* Ni2AuIn4, (10-11) film, about 7 Å thick (on the ordered crystal's own axes), with Sn for the outermost In: WC (remark: doubtful) density of states within about 0.2 eV of the Fermi energy 0.574 states/eV per atom
* hexagonal Zr3GeN2 (P63/mmc, No. 194), neutral nitrogen on the germanium site (N_Ge), supercell size: 36 atoms: DFT-r2SCAN density of states within about 0.4 eV of the Fermi energy 0.378 states/eV per atom
* rhombohedral YNi4Ga2Al (R-3m, No. 166), (10-10)-oriented surface, 4.6 Å thin film: HISS density of states within about 0.2 eV of the Fermi energy 0.474 states/eV per atom
* rhombohedral YTi6Sn4 (R-3m, No. 166), (10-11)-oriented surface, 14.5 Å thin film: HSE03 workfunction 3.8 eV
* Sr3SiO5 (I4/mcm), K substituting for Sr (8-fold site), 1 in 12: r2SCAN+D3(BJ)-ATM (remark: doubtful: the moment doesn't fit the electron count, so bands are partly filled on this k-mesh) net spin magnetization integrated over the cell 0.766 μ_B, highest spin moment of any atom 0.345 μ_B
* HfNbCN (P3m1), neutral C vacancy (next to 6 Nb), 32-atom cell: HSEsol density of states within about 0.4 eV of the Fermi energy 0.295 states/eV per atom
* trigonal Y2ZrZn3 (P-3m1, No. 164), (10-10)-oriented surface, 16.8 Å thin film: DFT-r2SCAN density of states within about 0.2 eV of the Fermi energy 0.920 states/eV per atom
* hexagonal Co12Ni3Pd (P-6m2, No. 187): DFT-PBEsol heat of formation 0.0 eV per atom
* ScIn2AlO6 (C2/m), Mn substituting for Sc, 1 in 4: optB86b-vdW+U net spin magnetization integrated over the cell 4 μ_B, highest spin moment of any atom 3.858 μ_B
* monoclinic Y3Pt4Ge4 (C2/m, No. 12), neutral yttrium self-interstitial (Y_i), supercell size: 33 atoms: DFT-HSE06 density of states within about 0.4 eV of the Fermi energy 0.289 states/eV per atom
* AlB2-type TaB2, (10-11)-oriented surface, 4.1 Å thin film: DFT-HSE06 workfunction 4.7 eV [experiment: TaB2 (P6/mmm): work function = 4.06 eV (extrapolated to 0 K from linear high-temperature dependence)]
* trigonal CdZn2Se2Te (P3m1, No. 156): HISS+SOC calculated direct gap Eg,dir 1.508 eV, harmonic average of the effective mass of holes over crystal directions 0.255 m0
* monoclinic ordered In0.5Ga0.5S (P21/m, No. 11), (0 1 0)-oriented surface, 7.3 Å thin film: HISS ionization potential (IP) 5.8 eV
* double perovskite Ca2CrSbO6: WC highest spin moment of any atom 2.643 μ_B [experiment: ordered moment = 2.564 μB (for Cr, 2 K, neutron powder diffraction)]
* Ir3Co4 (I4/mmm), (001) surface, 12.2 Å film: DFT-PBEsol net magnetic moment μ 0.9 Bohr magnetons per atom
* NaCl-type SrO, indium dopant on a strontium site (In_Sr), 1 out of 16: DFT-r2SCAN (remark: doubtful) net spin magnetization integrated over the cell 0.999 μ_B, highest spin moment of any atom 0.327 μ_B